Compound & Space group & System & Method & V/N [A^3/atom] & lab value \\
\hline
tetragonal NiIrMo$_{2}$ & P4/mmm, tetragonal & - & rMS-RPBEl & 13.8 & - \\
tetragonal PdHfGe$_{2}$ & P4/mmm, tetragonal & - & DFT-HSE06 & 16.7 & - \\
GaAsO4 & Cmmm & - & DFT-PBEsol & 9.6 & GaAsO4 (P3121): volume = 13.61 Å³/atom (173 K, diffraction) \\
tetragonal IrNbTa$_{2}$ & P4/mmm, tetragonal & - & vdW-DF-cx & 16.6 & - \\
tetragonal RhIr$_{2}$Fe & I$\bar{4}$m2, tetragonal & at 4 GPa & mBEEF & 13.0 & - \\
tetragonal Cu$_{3}$Ag$_{5}$ & P4/mmm, tetragonal & +0.75% uniaxial strain along [110] & PET-OMat-S (machine-learned potential) & 15.6 & - \\
ZnO & - & +0.5% uniaxial strain along [1-100] & rigid-ion Morse (force field) & 11.6 & unstrained ZnO (P63mc): volume = 11.80 Å³/atom (diffraction) \\
Ag4SiGeS6 & Cm & - & HISS & 21.7 & - \\
rhombohedral SrSb$_{2}$SnO$_{6}$ & R3, rhombohedral & - & MACE-MPA-0 (machine-learned potential) & 18.1 & - \\
monoclinic TiGa$_{3}$AlO$_{8}$ & Cm, monoclinic & at 10 GPa & DFT-PBEsol & 10.2 & - \\
cubic AlScYMg & F$\bar{4}$3m, cubic & - & DFT-PBEsol & 22.2 & - \\
tetragonal TaLiNaCsS$_{4}$ & I$\bar{4}$, tetragonal & at 3 GPa & DFT-HSE06 & 25.3 & - \\